{"formula": "Rb2MnF6", "sg": "P63mc", "case": "spins alternating (0001) planes", "xc": "evGW0@r2SCAN", "calculated minimum vertical band gap [eV]": 8.083}
{"formula": "B3AlSb4", "sg": "No. 38", "xc": "DFT (LDA)", "remark": "doubtful: the gap is so narrow that the bands may be crossed or inverted", "calculated minimum vertical band gap [eV]": 0.151}
{"formula": "Sr2Nb2O7", "sg": "No. 36", "case": "-4.5% (001) biaxial strain", "experiment": "unstrained Sr2Nb2O7 (layered perovskite, Cmc21): band gap 4.0 eV", "xc": "DD-RSH-CAM", "calculated minimum vertical band gap [eV]": 6.223}
{"formula": "W3S2Se2Te2", "sg": "P3m1", "case": "at 0.5 GPa", "xc": "GW (G₀W₀@HSE06)", "remark": "doubtful: the step to a band edge, which was taken from another method's bands, may not hold here", "calculated minimum vertical band gap [eV]": 2.156}
{"formula": "Li8SnGeO8", "sg": "No. 38", "case": "+1.5% shear deformation between [010] and [001]", "xc": "DFT-PBEsol", "calculated minimum vertical band gap [eV]": 3.206}
{"formula": "Hg2Cd3Se4Te", "sg": "No. 44", "case": "+2% (100) biaxial strain", "xc": "HSE12", "calculated minimum vertical band gap [eV]": 0.762}
{"formula": "SiO2", "sg": "P6322", "case": "-3% uniaxial strain along [1-100]", "experiment": "unstrained SiO2 (P42/mnm): optical gap 8.75 eV (single crystal, 290 K, optical absorption threshold)", "xc": "hybrid DFT (HSE06)", "remark": "doubtful: the cells may differ in a second way, such as a distortion that only some of them made, so their differences needn't come from the stated change", "calculated minimum vertical band gap [eV]": 7.483, "orientationally averaged effective hole mass (harmonic average) [mₑ]": 1.870}
{"formula": "C14H18Ag2Cl4N2", "sg": "C2/m", "xc": "HSE06+D3(BJ)", "calculated minimum vertical band gap [eV]": 1.460}
{"formula": "CdSiCl6", "sg": "No. 148", "xc": "DD-r2SCANH", "calculated minimum vertical band gap [eV]": 4.846}
{"formula": "Xe", "sg": "No. 194", "experiment": "Xe (solid, Fm-3m): band gap 9.3 eV (55 K)", "xc": "rVV10", "calculated minimum vertical band gap [eV]": 5.724}
{"formula": "wurtzite BeSe", "experiment": "BeSe (zincblende, F-43m): smallest direct gap 5.5 eV (direct gap at zone centre)", "xc": "mTASK", "calculated minimum vertical band gap [eV]": 5.956}
{"formula": "Cs3Na3Sb2", "sg": "No. 156", "xc": "hybrid DFT (HSE06)", "calculated minimum vertical band gap [eV]": 0.585}